Calculated properties

According to r²SCAN, AlO₄Sb in P2₁/c, monoclinic (lattice parameters set to ScSbO₄ values) (remark: without LO-TO splitting) has a highest-frequency Γ mode without LO–TO splitting of 681 cm-1.
At the PBEsol level, Ba2NiPdO6 in P-3m1 shows a formation energy from the elements of -1.70 eV atom⁻¹.
At the HISS level, Ti8Pb3Ge in Imm2 shows a computed band-gap energy of 0.00 eV.
According to SevenNet-0 (machine-learned potential), I₂Li₄O in I4/mmm, tetragonal has a stiffness matrix element C44 of 4.69 GPa, a Poisson's ratio from the Hill-averaged bulk and shear moduli of 0.168, a polycrystalline longitudinal sound velocity of 2.285 km/s, a S-wave velocity of the polycrystalline material of 1.444 km/s and a Debye temperature from elastic constants of 174.6 K.
According to PBEsol+DMFT, GeMnN₂ in P6₃/mmc, hexagonal (lattice parameters set to CoGeN₂ values) has a largest long-lived d-shell local moment in the paramagnetic state of 2.711 μB and a largest instantaneous d-shell magnetic moment of 3.007 μB.
According to SOGGA11-X, EuFMnSb in Pmmn, orthorhombic has a computed band-gap energy of 2.87 eV.
At the PET-OMat-S (machine-learned potential) level, α-FeSi₂ (-2% axial strain in the [001] direction) shows an average volume per atom of 12.4 Å^3/atom. In experiments on unstrained FeSi2 (P4/mmm), the volume is 12.47 Å³/atom (diffraction).
According to HSE06, Al₄AuPt in P4/mmm, tetragonal has an average volume per atom of 17.7 Å^3/atom.
At the SevenNet-0 (machine-learned potential) level, GaNiZn in Pmmm, orthorhombic shows a frequency of the lowest Γ-point optical mode (negative values denote imaginary frequencies) of 68.19 cm-1.
At the LDA level, Sc₂SeTe in R3̄m, rhombohedral shows an average volume per atom of 21.4 Å^3/atom.
At the PBEsol level, geikielite (MgO₃Ti) in R3̄, rhombohedral (-2.4% axial strain in the [11̄00] direction) shows an E(ε) − E(0) of 4.756 meV atom⁻¹ and a tension-positive uniaxial stress of -6.223 GPa.
At the PBEsol level, Al₂AsO₈P in Cmmm, orthorhombic shows a B0 of 235 GPa.
At the HSE06 level, Cu₂MgSe₂ in R3̄m, rhombohedral shows a formation energy from the elements of -0.70 eV atom⁻¹.
At the rigid-ion Morse (force field) level, Mg2Zn3O5 in R3m shows an average volume per atom of 11.8 Å^3/atom.
According to HSE06+D3(BJ), Bi₄Se₃ in R3̄m, rhombohedral (lattice parameters set to Sb₄Se₃ values) has a computed band-gap energy of 0.00 eV.
At the N12 level, BiI₂PS₂ in Pm, monoclinic (remark: doubtful) shows an orientationally averaged electronic relative permittivity εr,∞ of 9.944 and a mean long-wavelength refractive index of 3.153.